Calculated properties

Task: estimate the LDA result for RuPt4Zn (space group P4/mmm) (remark: doubtful: it includes the strain energy of another functional's geometry).
Answer: formation energy from the elements -0.21 eV atom⁻¹

Task: estimate the BEEF-vdW result for CuTlTe2 (space group P-4m2, tetragonal) (remark: without LO-TO splitting).
Answer: top zone-centre optical mode 138 1/cm

Task: estimate the r2SCAN result for PbBeSTe (space group I-4m2, tetragonal).
Answer: hole effective mass (harmonic mean over directions) 0.499 m₀

Q: What does PBEsol give for ZrCu4Mg (space group F-43m, cubic)?
A: The average volume per atom is 14.1 Å^3/atom.

Q: What does HSE06+D3 give for xenon (Xe) (space group Im-3m, cubic) (at 3 GPa)?
A: The calculated direct band gap is 7.589 eV.
Experiment gives Xe (Fm-3m) at ambient pressure a band gap of 9.3 eV (exciton series limit in absorption and reflection).

Q: What does PET-OMat-S (machine-learned potential) give for shandite-type Co3Sn2S2?
A: The average volume per atom is 15.8 Å^3/atom.
In experiments on Co3Sn2S2 (R-3m), the volume is 15.54 Å³/atom (diffraction).

Task: estimate the r2SCAN result for TaNbSe5 (space group C2/m).
Answer: density 5.569 g/cm^3, mean nearest-neighbour (NN) spacing 2.501 angstrom, a 16.37 angstrom, b-axis length 9.970 angstrom, c lattice constant 5.147 angstrom and cell angle beta (conventional cell) 108.3 deg

Task: estimate the HSE06 result for L10 CoPt.
Answer: electronic density of states near the Fermi level (within about 0.2 eV) 0.390 states/eV per atom, DOS spin polarization near EF -44.58 % and largest single-site spin moment (m_max) 2.310 Bohr magnetons
When it is measured, the ordered moment is 1.7 μB (for Co, on a powder).

Q: What does GFN1-xTB (tight binding) give for ordered Sn0.5Si6.5Pb (space group P-42m, tetragonal) (+1.2% biaxial strain in the (001) plane)?
A: The average volume per atom is 24.9 Å^3/atom.

Task: estimate the SCAN+rVV10 result for CdMnSSe (space group Pmm2, orthorhombic) (spins alternating (110) planes).
Answer: largest single-site spin moment (m_max) 4.239 Bohr magnetons

Q: What does r2SCAN give for KSbF6 (space group Fm-3m)?
A: The average volume per atom is 22.9 Å^3/atom.

Q: What does r2SCAN give for OsAlO4 (space group P2_1/c, monoclinic)?
A: The average volume per atom is 9.9 Å^3/atom.